First-principles data

* RhZr [Pm-3m]: GGA-PBEsol volume 17 Å³ per atom; vs measured: volume = 17.24 Å³/atom (diffraction)
* CaCdZn2S4 [Amm2]: GGA-PBEsol static dielectric constant 9
* Hf2ZnN [P63/mmc], at 1.5 GPa: r2SCAN+SOC density of states within about 0.2 eV of the Fermi level 0.370 states/eV per atom
* Zr3AgAl3Si2 [P-62m]: GGA-PBEsol lowest optical phonon at the zone centre (negative if imaginary) 84.43 cm⁻¹
* InB4NP4 [R3m]: GGA-PBEsol volume 12 Å³ per atom
* Be2SnSiAs4 [I-4]: r2SCAN-L formation energy -0.2 eV per atom
* BiSb3O6 [Pc]: r²SCAN formation energy -1.4 eV per atom
* Zn4SnSe5 [I4/mmm], at the lattice parameters of Cd4SnSe5: MACE-MPA-0 (machine-learned potential) lowest optical phonon at the zone centre (negative if imaginary) -116.3 cm⁻¹
* Li2GaBS4 [I-4]: PBEsol+D3(BJ) formation energy -1.0 eV per atom
* GaAlN2 [P4/nmm]: HSE06+BSE refractive index at 589 nm with excitons 2.437
* ZrSi2-type hafnium digermanide: HSE (remark: without LO-TO splitting) highest zone-center phonon 243 cm⁻¹
* Y2ScAlO6 [R-3]: LDA computed smallest direct gap 4.271 eV
* Zn4InHg3Al4 [I4mm]: r2SCAN+D3(BJ) volume 18 Å³ per atom
* RaSr2Se3 [P-3m1]: M05-2X computed smallest direct gap 5.686 eV
* LaZnSi [Pmmm]: r²SCAN phonon-limited resistivity at 300 K 86 μΩ cm
* stannite-type CZGeSe, at the lattice parameters of Cu2ZnSnSe4: r2SCAN+rVV10 computed band gap 0.0 eV; vs measured: unstrained Cu2ZnGeSe4 (phase not stated): band gap = 1.63 eV (direct)
* Mg4CuGa [I422]: LDA (VWN) density of states within about 0.2 eV of the Fermi level 0.375 states/eV per atom
* Ba2CuS3 [Immm]: PBEsol+DMFT largest lasting moment of a d shell in the paramagnet 0.034 μB, largest instantaneous moment of a d shell 0.475 μB, mass enhancement of the quasiparticles 1.016
* Sc2RuCo [P4/mmm]: SevenNet-0 (machine-learned potential) (remark: without LO-TO splitting) highest zone-center phonon 263 cm⁻¹
* ZrVC2 [P63/mmc]: MGGAC density of states within about 0.2 eV of the Fermi level 0.454 states/eV per atom
* Fe2Ni3Cu [P4/mmm]: SevenNet-l3i5 (machine-learned potential) shear modulus (Hill average) 63.26 GPa, Young's modulus (Hill average) 166.5 GPa, elastic constant C11 260.6 GPa, elastic constant C12 52.60 GPa, elastic constant C13 131.4 GPa, elastic constant C33 205.8 GPa
* ordered ZnSe0.5Te0.5 [R-3m]: PET-MAD-S 1.6 (machine-learned potential) formation energy -0.4 eV per atom
* BePbZn2S4 [I-42m], at the lattice parameters of BeHgZn2S4: PET-OMat-S (machine-learned potential) lowest optical phonon at the zone centre (negative if imaginary) 30.91 cm⁻¹
* HgHBr [P1]: r2SCAN+D3(BJ) (remark: doubtful; without LO-TO splitting) highest zone-center phonon 4375 cm⁻¹